NbVN₂ (P6̄) by PET-OMat-S (machine-learned potential) -> ΔHf -1.0 eV atom⁻¹
CdZnO₂ (R3m) by PBE -> calculated energy gap between occupied and unoccupied states 0.000 eV
BiVO₄ (P4/nbm), (100) slab, 11.2 Å thick layer by PBEsol -> electron affinity χ 5.4 eV
delta-WN (P6̄m2), (112̄0) slab, 5.7 Å thick layer by PBE (remark: doubtful) -> average DOS within approximately ±0.2 eV of the Fermi level 0.348 states/eV per atom
marcasite-type FeSe₂ (Pnnm), selenium-site sulfur, 1-in-16 replacement by PBE -> calculated widest gap in the density of states around EF 0.424 eV, calculated energy gap between occupied and unoccupied states 0.424 eV; vs observed: undoped FeSe2 (Pnnm): band gap = 0.9 eV
Pb₂SSe (P4/mmm), (110) slab, 9.0 Å thick layer by HSEsol -> calculated minimum vertical band gap 1.054 eV; vs observed: bulk PbS0.5Se0.5 (alloy, Fm-3m): band gap = 0.33 eV (300 K)
β-Sn₃N₄ (P6₃/m), neutral tin vacancy, 28-atom simulation cell, N-rich chemical potentials by PBE+D3(BJ) (remark: doubtful: it includes the strain energy of another functional's geometry) -> ΔEf 8.7 eV
TeSe (P4/mmm) by r2SCAN (remark: doubtful: the cell and its end members may not have kept one structure) -> alloy formation energy referenced to the Pm3̄m phases of tellurium and selenium -25.41 meV per atom
GaAlN₂ (P3m1), (112̄0) slab, 9.4 Å thick layer by PBE+D3 -> E_vac − E_VBM 5.8 eV
HfSiO₄ (F4̄3m), silicon-site aluminum, 1-in-4 replacement by PBE -> cell spin magnetic moment 1 μB, maximum local spin moment 0.157 μB
WTe₂ (Pmn2₁), ultrathin sheet, 1-layer by PBE+D3(BJ) -> mean NN distance 2.743 Å, thickness excluding van der Waals radii 4.187 Å, lattice parameter a 3.443 Å, length of lattice vector b 6.256 Å
L10 PtFe, (110) slab, 9.5 Å thick layer by LDA -> work function φ 5.3 eV
wurtzite GaP (P63mc), (10-10) surface, 13.4 Å film by HSE06@PBE -> E_vac − E_VBM 5.7 eV; vs observed: GaP (F-43m): ionisation energy = 6.01 eV
LiGaTe₂ (R3m) by PBEsol -> lattice parameter a 4.338 Å, c lattice constant 21.40 Å
Hf₃ZrN₄ (P4/mmm), neutral nitrogen vacancy (next to 5 Hf and 1 Zr), 32-atom simulation cell, with respect to the elemental phases by PBEsol (remark: doubtful: it includes the strain energy of another functional's geometry) -> ΔEf 3.6 eV
Ba₃CaF₄Cl₄ (I4mm) by WC -> mixing enthalpy with respect to P4/nmm CaFCl and P4/nmm BaFCl 24.13 meV per atom